First-principles data

Co₃Fe₇Y (R3̄c) | PBE | net magnetic moment 2.01 μB per atom
MnCoP (P6̄2m), uniaxially strained by +1.5% along [11̄00] | PBEsol | net magnetic moment 0.98 μB per atom [experiment: unstrained MnCoP (Pnma): saturation moment per atom = 1 μB (approximate)]
Ni₂Co₃Fe₅ (Cmmm), +2% (001) biaxial strain | r2SCAN | net magnetic moment 2.06 μB per atom
Cu₃Sr₂O₄Br₂ (I4/mmm), uniaxially strained by -1% along [001] | PBEsol | net magnetic moment 0.08 μB per atom
Pb₂CoNa₂ (I4₁/amd) | PBE | net magnetic moment 0.00 μB per atom
WVNa₂O₆ (Pnn2) | r2SCAN | net magnetic moment 0.10 μB per atom
Cd₃MnO₄ (P4/mmm) | WC | net magnetic moment 0.00 μB per atom
Co₂Fe₂Mn (Fmmm), under biaxial strain of -3% in the (001) plane, other dimensions fixed | PBE | net magnetic moment 1.69 μB per atom
Re₂Se₃Te (P3m1) | PBE | net magnetic moment 0.06 μB per atom
NiBaAs (P2₁3) | PBE | net magnetic moment 0.00 μB per atom
Zr2V3N5 (R-3m), -0.75% uniaxial strain along [0001] | LDA | net magnetic moment 0.00 μB per atom
CoK₂F₅ (C2/m) | PBE+U | net magnetic moment 0.00 μB per atom
CrTe₂, sheet | r2SCAN (remark: not the ground state) | net magnetic moment 0.84 μB per atom
V₂W₂Se₃Te₅ (P3m1), ↑↓↑↓ spin stacking of (0001) planes | PBE | net magnetic moment 0.00 μB per atom
Cr₂La₂SrO₇ (I4/mmm) | r2SCAN | net magnetic moment 0.00 μB per atom
L12 Pt₃Mn (Pm3̄m) | r2SCAN+rVV10 | net magnetic moment 1.16 μB per atom [experiment: saturation moment per atom = 1.03 μB (Cu3Au type, 77 K)]
Fe₂LaCaO₆ (Fm3̄m) | PBE | net magnetic moment 0.64 μB per atom
Co₄VTa (F4̄3m), uniaxially strained by -3.6% along [001] | LDA (remark: doubtful) | net magnetic moment 0.00 μB per atom
Heusler Pd₂MnSb, uniaxially strained by +0.8% along [001] | PBEsol | net magnetic moment 1.06 μB per atom [experiment: unstrained Pd2MnSb (Fm-3m): saturation moment per atom = 1.1 μB (powder)]
VMg₄N₄ (P4̄3m), +1.2% (110) biaxial strain | HSE06 | net magnetic moment 0.11 μB per atom
Mn₄N (Pm3̄m) | PBEsol (remark: doubtful) | net magnetic moment 0.31 μB per atom [experiment: saturation moment per atom = 0.2 μB]
gamma-V₂LiO₅ | PBEsol | net magnetic moment 0.12 μB per atom
SnMn₃N (R3̄m), under biaxial strain of +1.5% in the (0001) plane, other dimensions fixed | LAK | net magnetic moment 0.00 μB per atom [experiment: unstrained SnMn3N (perovskite, Pm-3m): saturation moment per atom = 0.396 μB (ferromagnetic, per Mn atom)]
Al₂FeLa₃O₉ (P4/mmm) | r2SCAN (remark: doubtful: the k-mesh, or the interpolation on it, may be too coarse) | net magnetic moment 0.31 μB per atom